First-principles data

trigonal AgAlS2 (silver aluminum sulfide) in P3m1, no. 156, (11-20) face, 8.7 Å film; r²SCAN; CBM depth below vacuum 4.14 eV
Sc2Se3 in Pnma, (010) surface, 3.8 Å film; r²SCAN; CBM depth below vacuum 4.10 eV
BaHfN2 in R3m, (11-20) surface, 3.6 Å film; optB88-vdW; CBM depth below vacuum 1.64 eV
MnBi2Te4 (manganese bismuth telluride), isolated sheet; HSE06; CBM depth below vacuum 3.92 eV
GaAlAs2 (gallium aluminum arsenide), (11-20) surface slab, about 8 Å thick ({110} on the underlying cubic axes), with P for the outermost As; PBEsol; CBM depth below vacuum 4.30 eV
orthorhombic InBr (indium bromide) in Cmcm, no. 63, (010) face, 6.0 Å film; HSE06; CBM depth below vacuum 2.26 eV
(11-20)-oriented rhombohedral Al5PAs3Sb surface in R3m, no. 160, 8.1 Å film; PBEsol; CBM depth below vacuum 4.35 eV
tetragonal WRuO4 (tungsten ruthenium oxide) in P-421m, no. 113, (100) face, 4.8 Å film; PBE; CBM depth below vacuum 4.92 eV
Janus PtSSe in P3m1, sheet, 3 layers; LDA (remark: doubtful); CBM depth below vacuum 5.66 eV
monoclinic Sn2Pt2S3Se5 in Pm, no. 6, isolated sheet, 1 layer; rVV10 (remark: doubtful); CBM depth below vacuum 4.68 eV
orthorhombic GeS in Pnma, sheet, 1 layer; PBE; CBM depth below vacuum 3.30 eV [lab value: GeS (Pnma): electron affinity = 4.11 eV (photoemission ionisation energy minus band gap)]
rhombohedral BiSbTe3 in R3m, no. 160, isolated sheet, 3 layers; PBE+D3(BJ) (remark: doubtful); CBM depth below vacuum 4.43 eV
rhombohedral InAlP2 (indium aluminum phosphide) in R3m, no. 160, (11-20) face, 4.0 Å film; r²SCAN; CBM depth below vacuum 3.58 eV
ScSb3SeTe5, isolated sheet; PBEsol (remark: doubtful); CBM depth below vacuum 4.14 eV
tetragonal BaWO4 (barium tungsten oxide) in I41/amd, no. 141, (110) face, 8.5 Å film; r²SCAN; CBM depth below vacuum 2.63 eV
YN, (001) film, about 15 Å thick; PBEsol; CBM depth below vacuum 3.20 eV
monoclinic ZrTiO4 (zirconium titanium oxide) in P21, no. 4, (100) face, 14.5 Å film; LDA; CBM depth below vacuum 5.09 eV
(110)-oriented tetragonal AgInSe2 surface, 6.4 Å film; r²SCAN; CBM depth below vacuum 4.15 eV
2H-WTe2, isolated sheet, 3 layers; optB88-vdW; CBM depth below vacuum 3.72 eV
As2Se3 in R-3m, sheet, 2 layers; PBE+D3(BJ); CBM depth below vacuum 4.63 eV
(010)-oriented monoclinic KHS surface in P21/m, no. 11, 7.3 Å film; PBEsol; CBM depth below vacuum 1.74 eV
orthorhombic LuScAlN3 (lutetium scandium aluminum nitride) in Imm2, no. 44, (010) face, 9.0 Å film; PBE; CBM depth below vacuum 2.89 eV
BiSbSe3 in R3m, sheet, 1 layer; LDA; CBM depth below vacuum 5.23 eV
rhombohedral YAlO3 (yttrium aluminum oxide) in R-3c, no. 167, (11-20) face, 10.5 Å film; r²SCAN; CBM depth below vacuum 2.06 eV